Simulation summary

* TiNbN2 (P4/mmm): PET-MAD-S 1.6 (machine-learned potential) cell volume per atom 10 Å³/atom
* monoclinic Ge₃N₈Zr₃ (C2), -1% equibiaxial strain in (100): PBEsol cell volume per atom 13 Å³/atom
* half-Heusler LuPtBi (F-43m): PBE cell volume per atom 25 Å³/atom
* orthorhombic magnesium cadmium zinc sulfide MgCd₂ZnS₄ (Pmmm), at 9 gigapascals: PBE cell volume per atom 17 Å³/atom
* Zn3GeO4 (Cm): PBEsol cell volume per atom 13 Å³/atom
* monoclinic AlBP₂ (Cm): PBEsol cell volume per atom 17 Å³/atom
* tetragonal Ba₂Mg₃MnCd₄ intermetallic (P4/nmm): PBE cell volume per atom 29 Å³/atom
* cubic O₃SrTi (Pm3̄m), +1% equibiaxial strain in (001): PBE cell volume per atom 12 Å³/atom; vs measured: unstrained O3SrTi (Pm-3m): volume = 11.85 Å³/atom (diffraction)
* tetragonal sodium rhenium oxide NaReO₄ (I4₁/a): PBEsol cell volume per atom 14 Å³/atom
* rhombohedral magnesium nickel sulfide MgNi₄S₆ (R3̄), -0.5% [0001] uniaxial strain: PET-OMAD-S (machine-learned potential) cell volume per atom 14 Å³/atom
* trigonal Ru₆Ir intermetallic (P3̄m1), at 6 gigapascals: r2SCAN cell volume per atom 13 Å³/atom
* tetragonal Fe₃CoNi₂ intermetallic (P4/mmm), +2% equibiaxial strain in (001): PBE cell volume per atom 11 Å³/atom
* La5AlO9 (P3m1): PBEsol cell volume per atom 15 Å³/atom
* cubic barium tin titanium oxide Ba₂SnTiO₆ (Fm3̄m), -1% equibiaxial strain in (001): PET-OMAD-S (machine-learned potential) cell volume per atom 13 Å³/atom
* orthorhombic NbO₆Pb₂Sb (Amm2): PBEsol cell volume per atom 15 Å³/atom
* Mo2Sn2S5Se3 (Cm): LDA cell volume per atom 21 Å³/atom
* trigonal CSi₃ (P3m1), +1% equibiaxial strain in (0001): r2SCAN cell volume per atom 15 Å³/atom
* HgZnSTe (R3m), at 2 GPa: PBE+D3(BJ) cell volume per atom 26 Å³/atom
* BAlAsSb (R3m): LDA cell volume per atom 20 Å³/atom
* tetragonal CMg₂SbY (P4/mmm): LDA cell volume per atom 19 Å³/atom
* MgHg3S4 (Amm2): PET-MAD-S 1.6 (machine-learned potential) cell volume per atom 25 Å³/atom
* V2Co3Cu3 (C2/m), -3% uniaxial strain along [001]: PBE cell volume per atom 11 Å³/atom
* rhombohedral titanium scandium bismuth oxide Ti₂ScBiO₆ (R3): SevenNet-0 (machine-learned potential) (remark: doubtful: it relaxed to a cell whose proportions differ from the given one's by over 8%) cell volume per atom 12 Å³/atom
* orthorhombic lanthanum manganese silicide LaMnSi₂ (Cmcm), -2% equibiaxial strain in (100): PET-OMat-S (machine-learned potential) cell volume per atom 18 Å³/atom; vs measured: unstrained LaMnSi2 (Cmcm): volume = 18.86 Å³/atom (293 K, diffraction)
* trigonal indium aluminum antimonide InAl₂Sb₃ (P3m1): SevenNet-l3i5 (machine-learned potential) cell volume per atom 32 Å³/atom
* triclinic calcium zirconium carbide CaZrC₄ (P1̄), +3.6% equibiaxial strain in (001): PBEsol cell volume per atom 13 Å³/atom
* trigonal ordered In₀.₂₅Ga₀.₇₅Te (P3m1): PBE+D3(BJ) cell volume per atom 31 Å³/atom
* tetragonal GeSSnTe (P4/mmm): LDA cell volume per atom 25 Å³/atom
* trigonal ordered In₀.₅Ga₀.₅N (P3m1), -1% [112̄0] uniaxial strain: PBEsol+D3(BJ) cell volume per atom 13 Å³/atom
* cubic Au₂Pb intermetallic (Fd3̄m): PBE cell volume per atom 22 Å³/atom; vs measured: volume = 20.75 Å³/atom (diffraction)
* tetragonal AlAs₂BiGa₂ (I4̄m2): PBEsol+D3(BJ) cell volume per atom 25 Å³/atom
* Ca2PbZrO6 (Fm-3m): r2SCAN cell volume per atom 14 Å³/atom